Computed values

formula	space group	functional	remark	result	observed
La2Zr2O7	C2/m	HSE06	-	electronic dielectric constant 3.37; refraction index 1.84; birefringence Δn 0.057; reflectivity below the band gap 0.087; electronic polarizability αe 21.1 Å³ per formula unit	-
SrCaNiWO6	Pc	HSE06	-	electronic dielectric constant 4.37; refraction index 2.09; birefringence Δn 0.012; reflectivity below the band gap 0.124; electronic polarizability αe 15.1 Å³ per formula unit	-
CaHf(SO4)3	R3c	r2SCAN	-	electronic dielectric constant 2.42; ionic contribution to the dielectric constant 4.20; refraction index 1.56; birefringence Δn 0.005; reflectivity below the band gap 0.047; electronic polarizability αe 20.9 Å³ per formula unit	-
Si	C2/m	r2SCAN	-	electronic dielectric constant 11.9; ionic contribution to the dielectric constant 0.09; refraction index 3.46; birefringence Δn 0.177; reflectivity below the band gap 0.304; electronic polarizability αe 3.93 Å³ per formula unit	Si (Fd-3m): electronic permittivity 11.7 (from n squared), refractive index 3.4 (infrared)
VO(PO4) (oxovanadium(V) phosphate)	C2/c	r2SCAN	has imaginary modes	electronic dielectric constant 6.96; refraction index 2.64; birefringence Δn 0.822; reflectivity below the band gap 0.203; electronic polarizability αe 12.5 Å³ per formula unit; highest polar longitudinal optical phonon frequency 1205 cm⁻¹	-
CaLa2S4	I-42d	r2SCAN	-	electronic dielectric constant 6.63; ionic contribution to the dielectric constant 14.4; refraction index 2.57; birefringence Δn 0.015; reflectivity below the band gap 0.194; electronic polarizability αe 25.7 Å³ per formula unit	CaLa2S4 (I-43d): refractive index 2.6 (single crystal, long-wavelength electronic limit n_inf, extrapolated)
Si2BP	I-42d	r2SCAN	-	electronic dielectric constant 10.3; ionic contribution to the dielectric constant 1.49; refraction index 3.21; birefringence Δn 0.076; reflectivity below the band gap 0.276; electronic polarizability αe 11.0 Å³ per formula unit	-
tetragonal spinel manganese orthotitanate	-	r2SCAN+U and HSE06	-	electronic dielectric constant 4.57; ionic contribution to the dielectric constant 14.5; refraction index 2.14; birefringence Δn 0.007; reflectivity below the band gap 0.132; electronic polarizability αe 10.6 Å³ per formula unit	-
CaAlSiN3 (calcium aluminum silicon nitride)	P21	HSE06	-	electronic dielectric constant 4.25; refraction index 2.06; birefringence Δn 0.037; reflectivity below the band gap 0.120; electronic polarizability αe 8.70 Å³ per formula unit	-
TiTaSbO6	P-1	r2SCAN	-	electronic dielectric constant 5.65; ionic contribution to the dielectric constant 36.1; refraction index 2.38; birefringence Δn 0.140; reflectivity below the band gap 0.166; electronic polarizability αe 16.0 Å³ per formula unit	-
K4IrO4	C2/m	HSE06	-	electronic dielectric constant 3.10; refraction index 1.76; birefringence Δn 0.264; reflectivity below the band gap 0.076; electronic polarizability αe 16.7 Å³ per formula unit	-
barium samarium iron oxide Ba2Sm2Fe4O11	Cmmm	HSE06	-	electronic dielectric constant 5.11; refraction index 2.26; birefringence Δn 0.050; reflectivity below the band gap 0.149; electronic polarizability αe 33.1 Å³ per formula unit	-
HgAl2S4	Fd-3m	HSE06	-	electronic dielectric constant 6.44; refraction index 2.54; birefringence Δn 0.000; reflectivity below the band gap 0.189; electronic polarizability αe 21.1 Å³ per formula unit	-
chromium molybdenum fluoride CrMoF6	R-3	r2SCAN+U and HSE06	-	electronic dielectric constant 2.63; ionic contribution to the dielectric constant 2.44; refraction index 1.62; birefringence Δn 0.034; reflectivity below the band gap 0.056; electronic polarizability αe 8.64 Å³ per formula unit	-
barium silver sulfide BaAg2S2	I41/amd	HSE06	-	electronic dielectric constant 5.17; refraction index 2.27; birefringence Δn 0.033; reflectivity below the band gap 0.151; electronic polarizability αe 18.1 Å³ per formula unit	-
BaSrHfSnO6	F-43m	HSE06	-	electronic dielectric constant 3.89; refraction index 1.97; birefringence Δn 0.000; reflectivity below the band gap 0.107; electronic polarizability αe 16.4 Å³ per formula unit	-
Tm2CdS4	Fd-3m	HSE06	-	electronic dielectric constant 5.27; refraction index 2.30; birefringence Δn 0.000; reflectivity below the band gap 0.155; electronic polarizability αe 24.1 Å³ per formula unit	-
LaGaTiO5	C2/c	HSE06	-	electronic dielectric constant 4.33; refraction index 2.08; birefringence Δn 0.068; reflectivity below the band gap 0.123; electronic polarizability αe 12.8 Å³ per formula unit	-
cesium gadolinium silver selenide CsGd2Ag3Se5	Cmcm	r2SCAN+rVV10 and PBEsol	-	electronic dielectric constant 8.75; ionic contribution to the dielectric constant 5.91; refraction index 2.96; birefringence Δn 0.199; reflectivity below the band gap 0.245; electronic polarizability αe 49.8 Å³ per formula unit	-
lithium cadmium cobalt fluoride LiCdCoF6	C2/c	r2SCAN+U and HSE06	has imaginary modes	electronic dielectric constant 2.48; refraction index 1.57; birefringence Δn 0.017; reflectivity below the band gap 0.050; electronic polarizability αe 8.41 Å³ per formula unit; highest polar longitudinal optical phonon frequency 607 cm⁻¹	-
barium manganese oxide Ba6Mn5O16	Cmce	r2SCAN+U and HSE06	-	electronic dielectric constant 4.63; ionic contribution to the dielectric constant 14.1; refraction index 2.15; birefringence Δn 0.177; reflectivity below the band gap 0.134; electronic polarizability αe 49.4 Å³ per formula unit	-
MoTe2 (molybdenum(IV) telluride)	P-6m2	HSE06	-	electronic dielectric constant 12.5; refraction index 3.54; birefringence Δn 1.801; reflectivity below the band gap 0.313; electronic polarizability αe 16.1 Å³ per formula unit	MoTe2 (2H, P63/mmc): electronic permittivity 20.3 (in the basal plane, infrared reflectivity), refractive index 3.3 (at 1550 nm, along c, spectroscopic ellipsometry); MoTe2 (P63/mmc): size of the birefringence 1.54 (roughly, negative, for light of 1,550 nm, by spectroscopic ellipsometry, on exfoliated multilayer flakes)
MnCr2Se2S2	F-43m	HSE06	-	electronic dielectric constant 8.12; refraction index 2.85; birefringence Δn 0.000; reflectivity below the band gap 0.231; electronic polarizability αe 23.5 Å³ per formula unit	-
LaAgP2Se6	P-31c	r2SCAN and r2SCAN+rVV10	has imaginary modes	electronic dielectric constant 6.51; refraction index 2.55; birefringence Δn 0.449; reflectivity below the band gap 0.191; electronic polarizability αe 41.9 Å³ per formula unit; highest polar longitudinal optical phonon frequency 451 cm⁻¹	-
strontium aluminum selenide SrAl2Se4	Cccm	r2SCAN and r2SCAN+rVV10	-	electronic dielectric constant 4.98; ionic contribution to the dielectric constant 3.63; refraction index 2.23; birefringence Δn 0.152; reflectivity below the band gap 0.145; electronic polarizability αe 25.3 Å³ per formula unit	-
Ba2CaC6O6N6	R-3	HSE06	-	electronic dielectric constant 3.11; refraction index 1.76; birefringence Δn 0.301; reflectivity below the band gap 0.076; electronic polarizability αe 25.6 Å³ per formula unit	-
elpasolite K2NaScF6	Fm-3m	HSE06	-	electronic dielectric constant 1.97; refraction index 1.40; birefringence Δn 0.000; reflectivity below the band gap 0.028; electronic polarizability αe 8.77 Å³ per formula unit	-
zinc beryllium telluride ZnBeTe2	P-4m2	r2SCAN and r2SCAN+rVV10	-	electronic dielectric constant 7.36; ionic contribution to the dielectric constant 1.98; refraction index 2.71; birefringence Δn 0.016; reflectivity below the band gap 0.213; electronic polarizability αe 16.3 Å³ per formula unit	-
FeO (iron monoxide)	C2/c	r2SCAN+U and HSE06	-	electronic dielectric constant 4.90; ionic contribution to the dielectric constant 10.5; refraction index 2.21; birefringence Δn 0.060; reflectivity below the band gap 0.143; electronic polarizability αe 2.78 Å³ per formula unit	FeO (cubic, Fm-3m): refractive index 2.32 (at 589 nm, 298 K); FeO (rocksalt, Fm-3m): electronic permittivity 9.6 (nonstoichiometric Fe1-xO, infrared)
SrMnO3 (strontium manganese trioxide)	C2221	r2SCAN+U and HSE06	has imaginary modes	electronic dielectric constant 5.32; refraction index 2.31; birefringence Δn 0.304; reflectivity below the band gap 0.156; electronic polarizability αe 8.23 Å³ per formula unit; highest polar longitudinal optical phonon frequency 819 cm⁻¹	SrMnO3 (cubic perovskite, Pm-3m): electronic permittivity 7.6 (ceramic, 300 K, infrared reflectivity above the phonon frequencies)
La2YB10O19	C2	PBEsol	-	electronic dielectric constant 3.43; ionic contribution to the dielectric constant 5.90; refraction index 1.85; birefringence Δn 0.067; reflectivity below the band gap 0.089; electronic polarizability αe 34.6 Å³ per formula unit	-
Sr2Ca2Sb2O	I4/mmm	HSE06	-	electronic dielectric constant 7.19; refraction index 2.68; birefringence Δn 0.102; reflectivity below the band gap 0.209; electronic polarizability αe 30.8 Å³ per formula unit	-